DFT-PBEsol gives La2AlGaO6 [P21/c, No. 14] a V/N of 11.2 Å3/atom. DFT-PBEsol gives TaMnCoGa [F-43m, No. 216] a V/N of 12.6 Å3/atom. DFT-PBEsol predicts that TaW3B4 [Cm, No. 8] has a V/N of 10.5 Å3/atom. SevenNet-0 (machine-learned potential) predicts that Mg6ZnGa2 [P-62m, No. 189] has a V/N of 20.2 Å3/atom. DFT-r2SCAN gives K2HfH2F4 [Amm2, No. 38] a V/N of 12.9 Å3/atom. Measurements on TaC (Fm-3m) find a volume of 11.04 Å³/atom (diffraction). LAK predicts that rock-salt TaC [Fm-3m, No. 225] has a V/N of 11.3 Å3/atom. DFT-HSE06 predicts that GeSi2O6 [C2/c] has a V/N of 14.9 Å3/atom. PET-OMat-S (machine-learned potential) predicts that PtCu4Ni2 [P-1, No. 2] has a V/N of 12.1 Å3/atom. PET-OMat-S (machine-learned potential) gives Zr4FeNiAs2 [Pm, No. 6] a V/N of 17.8 Å3/atom. PET-OMAD-S (machine-learned potential) predicts that TiIrCuAl [F-43m, No. 216] has a V/N of 13.7 Å3/atom. HSE06+D3 gives Cu2ZrS3 [P21/m, No. 11] a V/N of 19.3 Å3/atom. Experiment gives Bi2Pd (I4/mmm) a volume of 24.46 Å³/atom (diffraction). PET-MAD-S 1.6 (machine-learned potential) predicts that Bi2Pd [Fm-3m, No. 225] has a V/N of 26.9 Å3/atom.